* rock-salt ScN, +1% uniaxial strain along [001]: r2SCAN meta-GGA computed band gap 0.3 eV [measured: unstrained ScN (rock salt, Fm-3m): band gap = 1.2 eV (ARPES)]
* monoclinic ScAu₂FeO₄ [No. 12]: PBE0 computed band gap 2.1 eV
* orthorhombic Zn₃S₂Se [No. 21]: HSE06@PBE computed band gap 2.2 eV
* trigonal MoSTe [No. 164], -1.5% biaxial strain in the (0001) plane: GW (G0W0@LDA) computed band gap 0.6 eV
* hexagonal MoC [No. 194]: rev-vdW-DF2 computed band gap 0.0 eV [measured: MoC (NaCl type, Fm-3m): band gap = 0 eV (a metal, no gap)]
* orthorhombic ZnGeN₂, +1% biaxial strain in the (001) plane: DFT (PBEsol) computed band gap 1.6 eV [measured: unstrained ZnGeN2 (Pna21): band gap = 3.2 eV (powder, diffuse reflectance at room temperature)]
* tetragonal ordered In₀.₂₅Sc₀.₇₅N [No. 123], on the lattice of YSc3N4: DFT (PBE) computed band gap 0.4 eV
* trigonal AgInAu₂Sn [No. 156], at 2 GPa: revPBE computed band gap 0.0 eV
* rhombohedral MgGeCSe [No. 160]: r2SCAN+D3(BJ) (remark: doubtful: so small a gap may close between the k-points) computed band gap 0.0 eV
* alpha-quartz GeO₂ [No. 154]: r2SCAN meta-GGA computed band gap 4.0 eV [measured: band gap = 6.6 eV (hexagonal, quartz type)]
* tetragonal FeCu [No. 123]: DFT (PBE) computed band gap 0.0 eV
* orthorhombic ordered W₀.₂₅Mo₀.₇₅S₂ [No. 25]: rev-vdW-DF2 computed band gap 0.8 eV
* rhombohedral Bi₇Sb [No. 160], -1% uniaxial strain along [0001]: r2SCAN meta-GGA computed band gap 0.0 eV
* monoclinic ordered GeS₀.₂₅Se₀.₇₅ [No. 6]: GW (G0W0@PBE) (remark: doubtful: the step to a band edge, which was taken from another method's bands, may not hold here) computed band gap 1.0 eV [measured: GeS0.25Se0.75 (alloy, Pnma): band gap = 1.27 eV (nanostructure, diffuse reflectance)]
* D0a MoNi₃, on the lattice of TaNi3: SCAN computed band gap 0.0 eV
* monoclinic ordered Ta₀.₆Nb₀.₄Ru [No. 10]: MS2 computed band gap 0.0 eV
* TiAlO3 [R-3]: DFT (PBEsol) computed band gap 0.0 eV
* LiNb2O5 [Cmmm], +0.75% uniaxial strain along [010]: DFT (PBE) computed band gap 0.0 eV
* rhombohedral BiAlAsSb [No. 160]: DFT-LDA computed band gap 0.0 eV
* tetragonal HfSnO₄ [No. 88], at 8 GPa: HSE06@PBE computed band gap 5.1 eV
* wurtzite AlN, -0.8% biaxial strain in the (0001) plane: HSE06 hybrid DFT computed band gap 5.9 eV [measured: unstrained AlN (hexagonal, P63mc): band gap = 6.28 eV (0 K)]
* orthorhombic TiTaC [No. 74], +2.25% biaxial strain in the (001) plane: DFT (PBE) computed band gap 0.0 eV
* monoclinic Ge₂Si [No. 12], at 2 GPa: DFT (PBE) computed band gap 0.5 eV
* Ge5SiN8 [R-3m], -1.6% biaxial strain in the (0001) plane: DFT (PBEsol) computed band gap 2.1 eV
* triclinic In₂Ga₄ScAlSe₁₂ [No. 1], +1.5% biaxial strain in the (010) plane: DFT (PBEsol) computed band gap 0.6 eV
* wurtzite CdTe: B3LYP computed band gap 1.6 eV [measured: CdTe (wurtzite, P63mc): band gap = 1.53 eV (nanostructure, micro-photoluminescence)]
* 2H-AgAlO₂, +1.5% biaxial strain in the (0001) plane: GW (G0W0@PBEsol) computed band gap 2.8 eV [measured: unstrained AgAlO2 (β, cristobalite type): band gap = 2.83 eV]
* cubic NaSr₂O₆Br [No. 225]: PBE+D3(BJ) computed band gap 1.1 eV
* orthorhombic LiTi₃O₄ [No. 65], at 15 GPa: PBE+U computed band gap 0.0 eV
* cubic PbHfO₃: HSE06 hybrid DFT computed band gap 3.5 eV [measured: PbHfO3 (perovskite, Pbam): band gap = 3.4 eV (optical measurement)]
* Rb2PdC2 [P-3m1]: DFT-LDA computed band gap 1.6 eV [measured: optical gap = 2.77 eV (at the absorption edge's inflection point, at an unstated temperature, by diffuse reflectance, on a powder)]
* cubic CdF₂: GW (G0W0@PBE) computed band gap 5.2 eV [measured: band gap = 8.0 eV (cubic fluorite)]